First-principles data

At the HISS level, AlCdSbS (R3m, no. 160) shows a calculated band gap Eg of 1.34 eV.
According to r2SCAN meta-GGA, Ga₂In₃Al₃P₂As₆ (Cm, no. 8) has a calculated band gap Eg of 0.96 eV.
According to HISS, a (101)-oriented surface of Pt₃Mg₅ (I4/mcm, no. 140) (4.7 Å thick film) has a calculated band gap Eg of 0.00 eV.
At the r2SCAN meta-GGA level, IrGa2 (P-62m) shows a calculated band gap Eg of 0.00 eV.
According to DFT-LDA, an isolated sheet of MoTaS₃Te (P2/m, no. 10) (2-layer slab) has a calculated band gap Eg of 0.00 eV.
At the HSE06 hybrid DFT level, a (110)-oriented surface of MoWNbTa (P4mm, no. 99) (4.5 Å thick film) shows a calculated band gap Eg of 0.00 eV.
According to r²SCAN+rVV10, the (11-20) surface of KNaCd2Sb2 (P-3m1) (9.6 Å film) has a calculated band gap Eg of 0.91 eV.
At the DD-RSH-CAM level, Na₂BeSiSe₄ (I4̄, no. 82) shows a calculated band gap Eg of 4.13 eV.
According to HLE17, a (112̄0)-oriented surface of KNCO (R3m, no. 160) (10.4 Å thick film) has a calculated band gap Eg of 5.59 eV.
At the HISS+SOC level, a (110)-oriented surface of Mo₂VNb (Fm3̄m, no. 225) (6.6 Å thick film) shows a calculated band gap Eg of 0.00 eV.
According to HSE06 hybrid DFT, AlScY₂O₆ (R3̄, no. 148) has a calculated band gap Eg of 6.09 eV.
According to HSEsol, a (100)-oriented surface of Ni₂YSiP (I4mm, no. 107) (7.7 Å thick film) has a calculated band gap Eg of 0.00 eV.
According to r2SCAN meta-GGA, Au₂Pd₆Pt (C2/m, no. 12) has a calculated band gap Eg of 0.00 eV.
At the r2SCAN meta-GGA level, a (100)-oriented surface of copper germanium selenide (Cmc2₁, no. 36) (11.7 Å thick film) shows a calculated band gap Eg of 0.56 eV. Measurements on bulk Cu2GeSe3 (Imm2) find a band gap of 0.8 eV (thermal gap).
According to rev-vdW-DF2, an isolated sheet of AgHS (Aem2, no. 39) (number of layers: 1) has a calculated band gap Eg of 1.96 eV.
At the GGA-PBEsol level, MnPt4Co3Ni (Imm2) shows a calculated band gap Eg of 0.00 eV.
At the HLE17 level, an isolated sheet of PtNa₂I₆ (R3̄, no. 148) (2-layer slab) shows a calculated band gap Eg of 1.30 eV.
According to r²SCAN+rVV10, a (100)-oriented surface of NiY₂BaO₅ (Immm, no. 71) (7.5 Å thick film) (remark: not the ground state) has a calculated band gap Eg of 1.83 eV. In the lab, bulk NiY2BaO5 (Immm) shows a band gap of 2.3 eV (photoemission and inverse photoemission).
At the TASK level, NaGeF₂Br (P2₁/m, no. 11) shows a calculated band gap Eg of 4.97 eV.
According to HSE06 hybrid DFT, a (112̄0)-oriented surface of TlScGeCl₆ (P312, no. 149) (13.4 Å thick film) has a calculated band gap Eg of 4.45 eV.
At the DFT-LDA level, a (100)-oriented surface of In₃Zr (I4/mmm, no. 139) (4.2 Å thick film) shows a calculated band gap Eg of 0.00 eV.
According to HSE06 hybrid DFT, PdRhLaSi₂ (I4̄m2, no. 119) has a calculated band gap Eg of 0.00 eV.
According to HSE06 hybrid DFT, Sn4Sb3AsS2Te8 (Cm) has a calculated band gap Eg of 0.31 eV.
At the HSE06 hybrid DFT level, AlWNb₄ (C2/m, no. 12) shows a calculated band gap Eg of 0.00 eV.
According to r²SCAN+SOC, a (010)-oriented surface of Ga₃ZnY₄ (Imm2, no. 44) (10.7 Å thick film) has a calculated band gap Eg of 0.00 eV.
According to HSE06 hybrid DFT, a (110)-oriented surface of Al₅Ni₃Pt₂ (P4/mmm, no. 123) (4.2 Å thick film) has a calculated band gap Eg of 0.00 eV.
According to MS-PBEl, MnP-type SnPd has a calculated band gap Eg of 0.00 eV. In the lab, it shows a band gap of 0 eV (B31, a metal, no gap).
According to DD-r²SCANH, SnTiZn₂O₆ (R3, no. 146) has a calculated band gap Eg of 4.84 eV.
According to HSEsol+SOC, TaYGe (P4/nmm, no. 129) has a calculated band gap Eg of 0.00 eV.
According to vdW-DF-cx, Sn₂Mg₃Sr₃O (P1, no. 1) has a calculated band gap Eg of 0.00 eV.
According to DD-RSH-CAM, Hf2Pt2GaBi (I-42d) has a calculated band gap Eg of 0.94 eV.
At the HSE06 hybrid DFT level, a (11-20) film of LaIrZn (about 11 Å thick) shows a calculated band gap Eg of 0.00 eV.